Calculated properties

Q: What does r2SCAN+rVV10 give for tetragonal Hf2Ge2SbTe (#129)?
A: The weighted surface energy of the Wulff shape is 0.58 J/m^2, the proportion of the equilibrium particle surface occupied by the dominant facet type is 70 %, the flatness of the Wulff construction is 4.74, the elongation of the equilibrium crystal habit is 1, the equilibrium crystal shape (ECS) sphericity Ψ is 0.63 and the E_form (5 nm NP) is -0.522 eV atom⁻¹.

Q: What does DFT-HSE06 give for monoclinic Sr2HfZrS6 (strontium hafnium zirconium sulfide) (#14)?
A: The calculated band gap Eg is 2.15 eV.

Task: estimate the DFT-HSE06 result for delafossite GaCuO2.
Answer: calculated Eg^dir 3.82 eV
When GaCuO2 (Pna21) is measured, the band gap is 1.47 eV (powder, diffuse reflectance absorption edge).

Task: estimate the DFT-r2SCAN result for monoclinic CaCdO4 (#14).
Answer: density ρ 4.66 g/cm³, energy above the convex hull of competing phases 121 meV/atom and cohesive energy (E_coh) 3.79 eV atom⁻¹

Q: What does DFT-r2SCAN give for ReAl2 (Immm)?
A: The net magnetic moment μ is 0.00 Bohr magnetons per atom.

Task: estimate the HSE06+D3 result for CuSi2P3 (Cmc21).
Answer: atomic volume 17.3 A^3/atom

Task: estimate the DFT-r2SCAN result for Zn2TeS (R3m).
Answer: net magnetic moment μ 0.00 Bohr magnetons per atom

Q: What does DFT-r2SCAN give for monoclinic Hf2Ta4C5 (hafnium tantalum carbide) (#15)?
A: The ΔEf is -0.86 eV atom⁻¹.

Task: estimate the DFT-r2SCAN result for tetragonal Fe4N3 (iron nitride) (#139).
Answer: net magnetic moment μ 1.77 Bohr magnetons per atom

Q: What does r2SCAN+rVV10 give for orthorhombic In3Sc3Se4S2 (#63)?
A: The density ρ is 4.98 g/cm³, the energy above the convex hull of competing phases is 41 meV/atom and the cohesive energy (E_coh) is 4.55 eV atom⁻¹.

Q: What does DFT-r2SCAN give for tetragonal AgZn2InS4 (silver zinc indium sulfide) (#121)?
A: The ΔEf is -0.76 eV atom⁻¹.

Q: What does r2SCAN+rVV10 give for triclinic Mg3Ca3Te2O12 (#1)?
A: The atomic volume is 11.3 A^3/atom.

Q: What does DFT-r2SCAN give for a (001)-oriented monoclinic Ni2SiAs surface (#11) (slab: large)?
A: The r2SCAN-calculated hydrogen adsorption energy ΔE_H is 0.00 eV.

Task: estimate the DFT-PBEsol result for orthorhombic Al7Zr18N12 (aluminum zirconium nitride) (#51).
Answer: calculated band gap Eg 0.00 eV

Q: What does r2SCAN+rVV10 give for HgBe3Te4 (P-43m)?
A: The shear modulus μ is 29 GPa and the Young modulus is 74 GPa.

Q: What does DFT-r2SCAN give for rhombohedral Au3GaAl8 intermetallic (#160)?
A: The bulk modulus K is 100 GPa.